First-principles data

## BaFS$_{2}$Y in P4/mmm, no. 123
DFT-PBEsol results
Debye characteristic temperature from elastic data: 339.8 K

## BiCaCdNa in F$\bar{4}$3m, no. 216
DFT-PBEsol results
polycrystalline longitudinal sound velocity: 3.192 km s⁻¹
transverse acoustic velocity v$_{T}$ in polycrystalline form: 1.881 km s⁻¹
Debye characteristic temperature from elastic data: 205.9 K

## BaZnGa3 in I-4m2
PET-MAD-S 1.6 (machine-learned potential) results
modulus of rigidity (Hill average): 34.21 GPa
isotropic Young's modulus in the Voigt–Reuss–Hill (VRH) scheme: 83.37 GPa
elastic constant C$_{11}$: 92.13 GPa
elastic constant C$_{12}$: 22.81 GPa
elastic constant C$_{13}$: 32.99 GPa
elastic constant C$_{33}$: 82.24 GPa

## Ge$_{2}$LaNi$_{2}$ in I4/mmm, no. 139
DFT (r2SCAN) results
ρ: 7.696 g cm⁻³
average nearest-neighbor distance: 2.548 Å
lattice parameter along the a axis: 4.184 Å
c: 9.897 Å
avg. NN distance at the Ni site (4 neighbors): 2.376 Å
expt.: a = 4.186, c = 9.904 Å (ThCr2Si2-type body-centred tetragonal, 300 K, powder XRD)

## Pd$_{4}$Ru$_{2}$Sc$_{3}$Zr$_{3}$ in I4/mmm, no. 139
r2SCAN+SOC results
mean density of states in a window of roughly ±0.4 eV centred on E$_{F}$: 0.634 states/eV per atom

## Au$_{3}$Se$_{4}$V in P$\bar{4}$3m, no. 215
TASK results
theoretical min. direct gap: 0.929 eV

## AlMo in Fd$\bar{3}$m, no. 227
HSE12 results
remark: without LO-TO splitting
top zone-centre optical mode: 370 cm^-1

## tin disulfide in Fd$\bar{3}$m, no. 227
r2SCAN+D3(BJ) results
theoretical band gap: 1.49 eV
expt.: SnS2 (2H, P-3m1): band gap = 2.2 eV (indirect)

## In$_{3}$V$_{2}$ in C2/m, no. 12
hybrid DFT (HSE06) results
cell volume per atom: 19.1 Å^3/atom

## silica in Ibam, no. 72
DFT (r2SCAN) results
lattice parameter along the a axis: 4.849 Å
unit-cell parameter b: 10.77 Å
c: 8.929 Å
ρ: 2.568 g cm⁻³
average nearest-neighbor distance: 1.609 Å
shortest bond length from Si to its first coordination sphere: 1.607 Å
expt.: SiO2 (amorphous, fused quartz): density = 2200 kg/m³ (298 K)

## NbIrCo4 in F-43m
DFT-PBEsol results
ΔE$_{f}$: -0.18 eV atom⁻¹

## Ba$_{5}$O$_{15}$Ta$_{4}$ in P$\bar{3}$m1, no. 164
PET-OMat-S (machine-learned potential) results
lowest zone-center optical phonon frequency (negative if imaginary): 58.45 cm^-1

## As$_{5}$SbY$_{3}$Zr$_{3}$ in Cm, no. 8
DFT-PBEsol results
cell volume per atom: 22.2 Å^3/atom

## cubic CaZrF6 in Fm-3m, +0.8% biaxial strain in the (001) plane
DD-RSH-CAM results
theoretical min. direct gap: 14.37 eV

## BBr$_{2}$Cd$_{2}$O$_{3}$Rb in R32, no. 155
DFT-PBEsol results
ΔE$_{f}$: -1.64 eV atom⁻¹

## Ge$_{5}$Si in Imm2, no. 44
DFT (r2SCAN) results
lattice parameter along the a axis: 3.981 Å
unit-cell parameter b: 11.94 Å
c: 5.630 Å
ρ: 4.854 g cm⁻³
average nearest-neighbor distance: 2.420 Å

## ordered Mg$_{0.2}$Hg$_{0.8}$S in R3m, no. 160
DFT-PBEsol results
ΔE$_{f}$: -0.44 eV atom⁻¹

## NiZrF6 in Fm-3m, +1.5% biaxial strain in the (001) plane
PET-OMat-S (machine-learned potential) results
strain energy E$_{s}$: 4.633 meV/atom
⟨σ$_{∥}$⟩ (tension positive): 2.858 GPa

## Ca$_{3}$N$_{6}$W$_{2}$ in I4/mmm, no. 139
SevenNet-l3i5 (machine-learned potential) results
cell volume per atom: 14.0 Å^3/atom

## Cd$_{2}$HfZn$_{3}$ in P4/mmm, no. 123
PET-OMAD-S (machine-learned potential) results
modulus of rigidity (Hill average): 22.58 GPa
isotropic Young's modulus in the Voigt–Reuss–Hill (VRH) scheme: 62.16 GPa
elastic constant C$_{11}$: 101.5 GPa
elastic constant C$_{12}$: 75.22 GPa
elastic constant C$_{13}$: 76.83 GPa
elastic constant C$_{33}$: 94.74 GPa

## AsCs$_{5}$CuSb in R3m, no. 160
DFT-PBEsol results
cell volume per atom: 39.7 Å^3/atom

## Li2MgSnSe4 in P2/m
HLE16 results
CBM effective mass: 0.50 m_e

## Li$_{2}$S$_{4}$SiZn in I$\bar{4}$2m, no. 121
vdW-DF2 results
lowest zone-center optical phonon frequency (negative if imaginary): 108.3 cm^-1

## InGaMo2O8 in P-3m1
TM results
cell volume per atom: 16.3 Å^3/atom